DFT results

DFT (r2SCAN) predicts that VCoSi (Pnma) has an atomic volume of 11.8 A^3/atom. Experimentally, VCoSi (Pnma) has a volume of 12.23 Å³/atom (293 K, diffraction).
DFT (r2SCAN) predicts that NpCoC2 (P4/nmm) has an atomic volume of 11.4 A^3/atom.
r2SCAN+rVV10 predicts that AlWReO8 (P3m1) has an atomic volume of 14.2 A^3/atom.
DFT (r2SCAN) predicts that LiCu3Be2 (C222_1) (no spin) has an atomic volume of 10.8 A^3/atom.